Calculated properties

TiNbSe4 (P2/m), -1% biaxial strain in the (001) plane by r²SCAN+D3(BJ) → density of states within about 0.2 eV of the Fermi level 0.450 states/eV per atom, energy relative to the unstrained cell 2.006 meV/atom, mean in-plane stress, positive in tension -1.509 GPa
Au<sub>2</sub>Ni<sub>4</sub>In<sub>2</sub>BC (I4/mmm) by optB86b-vdW → density of states within about 0.2 eV of the Fermi level 0.416 states/eV per atom
Ca2Ag3Au (R-3m) by r²SCAN+rVV10 → density of states within about 0.2 eV of the Fermi level 0.565 states/eV per atom
Zr<sub>2</sub>CoNi (P2<sub>1</sub>/m), biaxially strained by +0.5% in the (001) plane by r²SCAN+rVV10 → density of states within about 0.2 eV of the Fermi level 0.805 states/eV per atom, energy relative to the unstrained cell 0.392 meV/atom, mean in-plane stress, positive in tension 0.743 GPa
Ta3Ga (Pmmn) by r²SCAN → density of states within about 0.2 eV of the Fermi level 0.741 states/eV per atom
Sc<sub>3</sub>SnC (Pm-3m) by r²SCAN → density of states within about 0.2 eV of the Fermi level 0.482 states/eV per atom, Drude plasma energy (mean over directions) 3.016 eV, resistivity times mean free path, ρλ (mean over directions) 19.50 10⁻¹⁶ Ω m²
body-centered cubic V, uniaxial [111] strain of +1.5%, laterally clamped by TASK → density of states within about 0.2 eV of the Fermi level 1.629 states/eV per atom, mean Fermi velocity 4.244 10⁵ m/s, Drude plasma energy (mean over directions) 8.247 eV, Drude plasma energy (in the basal plane) 8.212 eV, Drude plasma energy (along c) 8.316 eV, resistivity times mean free path, ρλ (mean over directions) 3.586 10⁻¹⁶ Ω m²; vs measured: unstrained V (Im-3m): plasma energy = 4.9 eV (295 K, Drude fit), plasma energy = 5.16 eV (Drude fit by eye to infrared optical constants)
YNi<sub>3</sub>Cu<sub>2</sub> (P6/mmm), biaxially strained by -0.75% in the (0001) plane by HSE12s+SOC → density of states within about 0.2 eV of the Fermi level 0.377 states/eV per atom, energy relative to the unstrained cell 1.157 meV/atom, mean in-plane stress, positive in tension -1.697 GPa